DFT results

Li5In4 intermetallic (P-3m1) by r2SCAN (remark: metallic, and in good metals electrons carry most of the heat) -> electronic thermal conductivity by Wiedemann Franz at 300 K 54 W/(m K), bulk over shear modulus 1.32, longitudinal sound speed 3.93 km/s, transverse sound speed 2.41 km/s, mean sound speed 2.66 km/s, Debye temperature 296 K, minimum lattice thermal conductivity 0.68 W/(m K)
CaRh2P2 (I4/mmm) by r2SCAN (remark: metallic, and in good metals electrons carry most of the heat) -> electronic thermal conductivity by Wiedemann Franz at 300 K 12 W/(m K), bulk over shear modulus 1.87, longitudinal sound speed 6.17 km/s, transverse sound speed 3.45 km/s, mean sound speed 3.84 km/s, Debye temperature 458 K, minimum lattice thermal conductivity 1.2 W/(m K)
ThAu2Al2 (P4/nmm) by r2SCAN (remark: metallic, and in good metals electrons carry most of the heat) -> electronic thermal conductivity by Wiedemann Franz at 300 K 38 W/(m K), bulk over shear modulus 2.29, longitudinal sound speed 4.21 km/s, transverse sound speed 2.21 km/s, mean sound speed 2.47 km/s, Debye temperature 271 K, minimum lattice thermal conductivity 0.65 W/(m K)
Ru2ZrIn intermetallic (Fm-3m) by r2SCAN (remark: metallic, and in good metals electrons carry most of the heat) -> electronic thermal conductivity by Wiedemann Franz at 300 K 26 W/(m K), bulk over shear modulus 2.38, longitudinal sound speed 5.41 km/s, transverse sound speed 2.81 km/s, mean sound speed 3.14 km/s, Debye temperature 365 K, minimum lattice thermal conductivity 0.94 W/(m K)
Pt4Si (platinum silicide) (P4/nmm) by r2SCAN (remark: metallic, and in good metals electrons carry most of the heat) -> electronic thermal conductivity by Wiedemann Franz at 300 K 63 W/(m K), bulk over shear modulus 3.36, longitudinal sound speed 4.40 km/s, transverse sound speed 2.03 km/s, mean sound speed 2.29 km/s, Debye temperature 274 K, minimum lattice thermal conductivity 0.76 W/(m K)
La2CuGaAl6 intermetallic (P4mm) by r2SCAN (remark: metallic, and in good metals electrons carry most of the heat) -> electronic thermal conductivity by Wiedemann Franz at 300 K 20 W/(m K), bulk over shear modulus 1.53, longitudinal sound speed 5.65 km/s, transverse sound speed 3.34 km/s, mean sound speed 3.70 km/s, Debye temperature 405 K, minimum lattice thermal conductivity 0.93 W/(m K)
CaCoIrSi2 (calcium cobalt iridium silicide) (I-4m2) by r2SCAN (remark: metallic, and in good metals electrons carry most of the heat) -> electronic thermal conductivity by Wiedemann Franz at 300 K 62 W/(m K), bulk over shear modulus 1.47, longitudinal sound speed 5.94 km/s, transverse sound speed 3.55 km/s, mean sound speed 3.93 km/s, Debye temperature 466 K, minimum lattice thermal conductivity 1.2 W/(m K)
La2Zn7In intermetallic (P-4m2) by r2SCAN (remark: metallic, and in good metals electrons carry most of the heat) -> electronic thermal conductivity by Wiedemann Franz at 300 K 20 W/(m K), bulk over shear modulus 1.93, longitudinal sound speed 4.23 km/s, transverse sound speed 2.34 km/s, mean sound speed 2.61 km/s, Debye temperature 285 K, minimum lattice thermal conductivity 0.67 W/(m K)
Zr2NS (P63/mmc) by r2SCAN (remark: metallic, and in good metals electrons carry most of the heat) -> electronic thermal conductivity by Wiedemann Franz at 300 K 26 W/(m K), bulk over shear modulus 1.71, longitudinal sound speed 7.07 km/s, transverse sound speed 4.05 km/s, mean sound speed 4.50 km/s, Debye temperature 543 K, minimum lattice thermal conductivity 1.4 W/(m K)
ZrAgInAl intermetallic (Pmmm) by r2SCAN (remark: metallic, and in good metals electrons carry most of the heat) -> electronic thermal conductivity by Wiedemann Franz at 300 K 55 W/(m K), bulk over shear modulus 1.85, longitudinal sound speed 4.95 km/s, transverse sound speed 2.78 km/s, mean sound speed 3.09 km/s, Debye temperature 343 K, minimum lattice thermal conductivity 0.81 W/(m K)
Ag2CuAl intermetallic (P4mm) by r2SCAN (remark: metallic, and in good metals electrons carry most of the heat) -> electronic thermal conductivity by Wiedemann Franz at 300 K 130 W/(m K), bulk over shear modulus 3.10, longitudinal sound speed 4.47 km/s, transverse sound speed 2.12 km/s, mean sound speed 2.39 km/s, Debye temperature 288 K, minimum lattice thermal conductivity 0.79 W/(m K)
VW2 intermetallic (I4/mmm) by r2SCAN (remark: metallic, and in good metals electrons carry most of the heat) -> electronic thermal conductivity by Wiedemann Franz at 300 K 160 W/(m K), bulk over shear modulus 2.50, longitudinal sound speed 5.26 km/s, transverse sound speed 2.69 km/s, mean sound speed 3.01 km/s, Debye temperature 364 K, minimum lattice thermal conductivity 0.98 W/(m K)
Y2CoCuC (P4/mmm) by r2SCAN (remark: metallic, and in good metals electrons carry most of the heat) -> electronic thermal conductivity by Wiedemann Franz at 300 K 44 W/(m K), bulk over shear modulus 1.80, longitudinal sound speed 5.57 km/s, transverse sound speed 3.15 km/s, mean sound speed 3.50 km/s, Debye temperature 401 K, minimum lattice thermal conductivity 0.98 W/(m K)
Ti4C3O (R-3m) by r2SCAN (remark: metallic, and in good metals electrons carry most of the heat) -> electronic thermal conductivity by Wiedemann Franz at 300 K 19 W/(m K), bulk over shear modulus 1.49, longitudinal sound speed 9.58 km/s, transverse sound speed 5.70 km/s, mean sound speed 6.31 km/s, Debye temperature 868 K, minimum lattice thermal conductivity 2.5 W/(m K)
Ti8C3N4 (C2/m) by r2SCAN (remark: metallic, and in good metals electrons carry most of the heat) -> electronic thermal conductivity by Wiedemann Franz at 300 K 33 W/(m K), bulk over shear modulus 1.41, longitudinal sound speed 9.91 km/s, transverse sound speed 5.99 km/s, mean sound speed 6.62 km/s, Debye temperature 904 K, minimum lattice thermal conductivity 2.6 W/(m K)
TaNiRh2 intermetallic (P4/mmm) by r2SCAN (remark: metallic, and in good metals electrons carry most of the heat) -> electronic thermal conductivity by Wiedemann Franz at 300 K 36 W/(m K), bulk over shear modulus 1.94, longitudinal sound speed 5.77 km/s, transverse sound speed 3.19 km/s, mean sound speed 3.55 km/s, Debye temperature 442 K, minimum lattice thermal conductivity 1.2 W/(m K)
LaNiSn2 (Cmcm) by r2SCAN (remark: metallic, and in good metals electrons carry most of the heat) -> electronic thermal conductivity by Wiedemann Franz at 300 K 28 W/(m K), bulk over shear modulus 2.12, longitudinal sound speed 4.19 km/s, transverse sound speed 2.26 km/s, mean sound speed 2.52 km/s, Debye temperature 261 K, minimum lattice thermal conductivity 0.59 W/(m K) [expt.: Debye temperature 258 K (calorimetric, low-temperature heat capacity)]
CaNiGeSi2 (I4mm) by r2SCAN (remark: metallic, and in good metals electrons carry most of the heat) -> electronic thermal conductivity by Wiedemann Franz at 300 K 31 W/(m K), bulk over shear modulus 1.87, longitudinal sound speed 6.07 km/s, transverse sound speed 3.39 km/s, mean sound speed 3.77 km/s, Debye temperature 440 K, minimum lattice thermal conductivity 1.1 W/(m K)
primitive tetragonal YRh4B4 by r2SCAN (remark: metallic, and in good metals electrons carry most of the heat) -> electronic thermal conductivity by Wiedemann Franz at 300 K 9.9 W/(m K), bulk over shear modulus 2.40, longitudinal sound speed 6.62 km/s, transverse sound speed 3.42 km/s, mean sound speed 3.83 km/s, Debye temperature 504 K, minimum lattice thermal conductivity 1.5 W/(m K) [expt.: Debye temperature 505 K (calorimetric, low-temperature specific heat)]
NiCu2Zn intermetallic (P4/mmm) by r2SCAN (remark: metallic, and in good metals electrons carry most of the heat) -> electronic thermal conductivity by Wiedemann Franz at 300 K 180 W/(m K), bulk over shear modulus 2.40, longitudinal sound speed 5.36 km/s, transverse sound speed 2.77 km/s, mean sound speed 3.10 km/s, Debye temperature 409 K, minimum lattice thermal conductivity 1.2 W/(m K)
beta″-MgAl3 by r2SCAN (remark: metallic, and in good metals electrons carry most of the heat) -> electronic thermal conductivity by Wiedemann Franz at 300 K 190 W/(m K), bulk over shear modulus 1.73, longitudinal sound speed 7.25 km/s, transverse sound speed 4.14 km/s, mean sound speed 4.60 km/s, Debye temperature 530 K, minimum lattice thermal conductivity 1.3 W/(m K)
Sc3P2S (Immm) by r2SCAN (remark: metallic, and in good metals electrons carry most of the heat) -> electronic thermal conductivity by Wiedemann Franz at 300 K 53 W/(m K), bulk over shear modulus 1.39, longitudinal sound speed 7.68 km/s, transverse sound speed 4.65 km/s, mean sound speed 5.14 km/s, Debye temperature 580 K, minimum lattice thermal conductivity 1.4 W/(m K)
TaCu5 (P4/mmm) by r2SCAN (remark: metallic, and in good metals electrons carry most of the heat) -> electronic thermal conductivity by Wiedemann Franz at 300 K 53 W/(m K), bulk over shear modulus 3.51, longitudinal sound speed 4.61 km/s, transverse sound speed 2.10 km/s, mean sound speed 2.36 km/s, Debye temperature 302 K, minimum lattice thermal conductivity 0.90 W/(m K)
BaAg2 intermetallic (P6/mmm) by r2SCAN (remark: metallic, and in good metals electrons carry most of the heat) -> electronic thermal conductivity by Wiedemann Franz at 300 K 52 W/(m K), bulk over shear modulus 2.24, longitudinal sound speed 2.99 km/s, transverse sound speed 1.58 km/s, mean sound speed 1.76 km/s, Debye temperature 170 K, minimum lattice thermal conductivity 0.36 W/(m K)
Ti2GaN (R3m) by r2SCAN (remark: metallic, and in good metals electrons carry most of the heat) -> electronic thermal conductivity by Wiedemann Franz at 300 K 31 W/(m K), bulk over shear modulus 1.42, longitudinal sound speed 7.55 km/s, transverse sound speed 4.56 km/s, mean sound speed 5.04 km/s, Debye temperature 639 K, minimum lattice thermal conductivity 1.7 W/(m K)
TaNb2Si6 (C222) by r2SCAN (remark: metallic, and in good metals electrons carry most of the heat) -> electronic thermal conductivity by Wiedemann Franz at 300 K 24 W/(m K), bulk over shear modulus 1.22, longitudinal sound speed 7.61 km/s, transverse sound speed 4.76 km/s, mean sound speed 5.24 km/s, Debye temperature 640 K, minimum lattice thermal conductivity 1.6 W/(m K)
YRh2Si (P63/mmc) by r2SCAN (remark: metallic, and in good metals electrons carry most of the heat) -> electronic thermal conductivity by Wiedemann Franz at 300 K 20 W/(m K), bulk over shear modulus 2.17, longitudinal sound speed 5.78 km/s, transverse sound speed 3.09 km/s, mean sound speed 3.45 km/s, Debye temperature 403 K, minimum lattice thermal conductivity 1.0 W/(m K)
HfNbCu (P4/nmm) by r2SCAN (remark: metallic, and in good metals electrons carry most of the heat) -> electronic thermal conductivity by Wiedemann Franz at 300 K 28 W/(m K), bulk over shear modulus 2.53, longitudinal sound speed 4.53 km/s, transverse sound speed 2.30 km/s, mean sound speed 2.58 km/s, Debye temperature 298 K, minimum lattice thermal conductivity 0.76 W/(m K)
Y2NiRu3 intermetallic (R-3m) by r2SCAN (remark: metallic, and in good metals electrons carry most of the heat) -> electronic thermal conductivity by Wiedemann Franz at 300 K 20 W/(m K), bulk over shear modulus 3.23, longitudinal sound speed 5.17 km/s, transverse sound speed 2.42 km/s, mean sound speed 2.72 km/s, Debye temperature 315 K, minimum lattice thermal conductivity 0.84 W/(m K)
Mg2Pd3Sb (P-3m1) by r2SCAN (remark: metallic, and in good metals electrons carry most of the heat) -> electronic thermal conductivity by Wiedemann Franz at 300 K 42 W/(m K), bulk over shear modulus 3.15, longitudinal sound speed 4.47 km/s, transverse sound speed 2.11 km/s, mean sound speed 2.37 km/s, Debye temperature 277 K, minimum lattice thermal conductivity 0.74 W/(m K)
rock-salt yttrium monobismuthide (Fm-3m) by r2SCAN+rVV10 (remark: metallic, and in good metals electrons carry most of the heat) -> electronic thermal conductivity by Wiedemann Franz at 300 K (r2SCAN) 28 W/(m K), bulk over shear modulus 1.62, longitudinal sound speed 3.73 km/s, transverse sound speed 2.17 km/s, mean sound speed 2.41 km/s, Debye temperature 228 K, minimum lattice thermal conductivity 0.45 W/(m K)
HfZn3Ga3 intermetallic (R-3m) by r2SCAN (remark: metallic, and in good metals electrons carry most of the heat) -> electronic thermal conductivity by Wiedemann Franz at 300 K 35 W/(m K), bulk over shear modulus 1.71, longitudinal sound speed 4.48 km/s, transverse sound speed 2.57 km/s, mean sound speed 2.85 km/s, Debye temperature 326 K, minimum lattice thermal conductivity 0.79 W/(m K)